DFT results

Task: estimate the hybrid DFT (HSE06) result for the (001) S$_2$Sn surface (Fd$\bar{3}$m, cubic) (5.2 Å film).
Answer: E$_{vac}$ − E$_{VBM}$ 6.6 eV
In the lab, S2Sn (2H polytype, hexagonal layered, P-3m1) shows an ionisation energy of 6.44 eV (single crystal, (001) face, 300 K, XPS valence band and secondary electron cut-off).

Task: estimate the DFT (r2SCAN) result for Al$_4$Mg$_3$N$_8$Zn$_3$ (C2, monoclinic) (remark: doubtful).
Answer: hole effective mass (harmonic mean over directions) 1.163 m₀

Task: estimate the DFT (PBE) result for a gallium-on-titanium substitution in O$_2$Ti (Fd$\bar{3}$m, cubic) (1 in 8).
Answer: total spin magnetic moment of the cell 1 Bohr magnetons and highest spin magnetic moment among all atomic sites 0.090 Bohr magnetons

Task: estimate the SevenNet-0 (machine-learned potential) result for AlO$_3$Sc (R3c, rhombohedral) (remark: without LO-TO splitting).
Answer: highest Γ-point phonon frequency 693 cm-1

Q: What does DFT (r2SCAN) give for the (100) surface of Mn2Fe2Co (C2/m) (11.5 Å film)?
A: The density of states N(E) averaged over approximately E$_F$ ± 0.2 eV is 0.799 states/eV per atom, the spin polarization P close to the Fermi level is 16.98 % and the highest spin magnetic moment among all atomic sites is 3.529 Bohr magnetons.

Task: estimate the PET-MAD-S 1.6 (machine-learned potential) result for the (11$\bar{2}$0) ordered In$_{0.5}$Ga$_{0.5}$P surface (P3m1, trigonal) (6.0 Å film).
Answer: γ$_{surf}$ 0.7 J m⁻²

Task: estimate the DFT (PBEsol) result for MgZnBiSbN4 (I-4m2) (remark: doubtful: the cell and its end members may not have kept one structure).
Answer: ΔH$_{mix}$ relative to Mg$_2$BiSbN$_4$ (I$\bar{4}$m2) and Zn$_2$BiSbN$_4$ (I$\bar{4}$m2) -3.251 meV per atom

Task: estimate the PET-MAD-S 1.6+D3(BJ) (machine-learned potential) result for an ultrathin sheet of BiSSbTe$_2$ (R3m, rhombohedral) (3 layers).
Answer: cleavage energy E$_{cl}$ 0.4 J m⁻²

Q: What does PW91 give for a (0001)-cut slab of Co$_2$Fe (about 12 Å thick ({111} on the underlying cubic axes), with Pd for the outermost Co)?
A: The net spin moment is 1.5 Bohr magnetons per atom.

Task: estimate the DFT (PBEsol) result for the (10$\bar{1}$0) AlNi surface (R$\bar{3}$m, rhombohedral) (5.5 Å film).
Answer: density of states N(E) averaged over approximately E$_F$ ± 0.2 eV 0.716 states/eV per atom

Q: What does hybrid DFT (HSE06) give for the (110) alpha-H$_2$Yb surface (8.9 Å film) (remark: 4f levels left out)?
A: The theoretical band gap is 3.9 eV.

Q: What does DFT (PBEsol) give for Au$_3$CdPb (P3m1, trigonal)?
A: The cell length a is 4.613 Å, the lattice parameter c is 5.835 Å, the ρ is 14.06 g/cm³, the ⟨d$_{NN}$⟩ is 2.820 Å and the average bond length from Pb to its 11 closest atoms is 3.144 Å.